Simulation summary

Within DFT (PBEsol), Y2InGa2N5 (I4mm) is found to have an electron effective mass of 0.23 m_e.

CoMo8 (I4/mmm) was studied in PET-OMat-S (machine-learned potential), where its lowest optical phonon at the zone centre (negative if imaginary) equals 101.3 cm⁻¹.

ULi4O5 (I4/m) was studied in DD-r2SCANH, where its computed band gap equals 5.01 eV.

Ge4Se3Te (Pm) (-0.8% uniaxial strain along [010]) was studied in r2SCAN+rVV10, where its hole mass (harmonic mean over directions) equals 0.378 m_e, its energy relative to the unstrained cell equals 0.259 meV/atom and its uniaxial stress, positive in tension equals -0.427 GPa.

Within r2SCAN+rVV10, Ta3B2 (P4/mbm) (+0.5% uniaxial strain along [100]) is found to have a computed band gap of 0.00 eV.

As measured, SnBr2 (Pnma) has a = 8.394, b = 4.237, c = 10.525 Å (X-ray powder diffraction, on the paper's own axes) and a density of 4.923 g/cm³. Within r2SCAN+rVV10, SnBr2 (Pnma) is found to have a lattice constant a of 8.567 Å, a lattice constant b of 4.188 Å, a lattice constant c of 10.45 Å, a density of 4.936 g/cm³, a mean distance to the nearest neighbour of 2.813 Å and a shortest distance from Sn to its first shell of neighbours of 2.782 Å.

Within LDA+SOC, GaAu2Mn (Fm-3m) is found to have a computed band gap of 0.00 eV.

Within DFT (PBEsol), SnGe5C2 (Pmm2) is found to have a volume of 18.1 Å³/atom.

NbSn2S5Se (P3m1) (-2.25% uniaxial strain along [11-20]) was studied in r2SCAN meta-GGA, where its density of states within about 0.2 eV of the Fermi level equals 0.251 states/eV per atom.

Within MS0, Y3LaSi4 (Cm) (Cm order with 44% unlike pairs) (remark: doubtful: it includes the strain energy of another functional's geometry) is found to have an energy relative to the Amm2 order with 39% unlike pairs of -7.178 meV/atom.

Al2Ag5Y (I4/mmm) was studied in DFT (PBEsol), where its formation energy equals -0.15 eV/atom.

Within DFT-LDA, C7H5P (Pc) (+0.5% uniaxial strain along [010]) (remark: doubtful: the cell may not be fully relaxed) is found to have a computed band gap of 2.94 eV.

Mg6Te5Se (C2/m) (-2.4% uniaxial strain along [010]) was studied in DFT (PBEsol), where its volume equals 24.5 Å³/atom.

Experimentally, unstrained TiZnO3 (R-3) has a band gap of 3.1 eV. Within DD-r2SCANH, LiNbO3-type TiZnO3 (+3.6% uniaxial strain along [0001]) is found to have a computed band gap of 4.92 eV.

Within DFT-LDA, Co3Pt (Pm-3m) is found to have a magnetic moment of 1.31 μB/atom.

Within r2SCAN meta-GGA, KCaHgSb (P-43m) (on the lattice of KBaHgSb) is found to have a bulk modulus of 13 GPa.

Sb2AsS2 (C2/m) (+1.5% biaxial strain in the (001) plane) was studied in DFT-LDA, where its density of states within about 0.2 eV of the Fermi level equals 0.019 states/eV per atom.

Within optB88-vdW, corundum-type V2O3 (R-3c) (+2.25% shear strain between [0001] and [11-20]) is found to have a magnetic moment of 0.77 μB/atom.

SnPb3Se3Te (Amm2) was studied in N12, where its volume equals 29.9 Å³/atom.

PdCo2La6 (P-31m) was studied in SOGGA, where its density of states within about 0.2 eV of the Fermi level equals 1.099 states/eV per atom.

GaAl3NAs3 (P3m1) was studied in PET-OMAD-S (machine-learned potential), where its volume equals 19.4 Å³/atom.

Within r2SCAN meta-GGA, Ca2MnBiO6 (C2/m) (-1.6% uniaxial strain along [010]) is found to have a density of states within about 0.2 eV of the Fermi level of 0.186 states/eV per atom, a spin polarisation near the Fermi level of 4.76 %, a largest spin moment on one atom of 2.920 μB, an energy relative to the unstrained cell of 2.097 meV/atom and a uniaxial stress, positive in tension of -3.149 GPa.

Within PBEsol+DMFT, Ni3AuSn2 (P63/mmc) is found to have a largest lasting moment of a d shell in the paramagnet of 0.071 μB, a largest instantaneous moment of a d shell of 0.981 μB and a mass enhancement of the quasiparticles of 1.337.

CrZrGe (I4/mmm) was studied in MACE-MPA-0 (machine-learned potential) (remark: not the ground state), where its formation energy equals -0.46 eV/atom.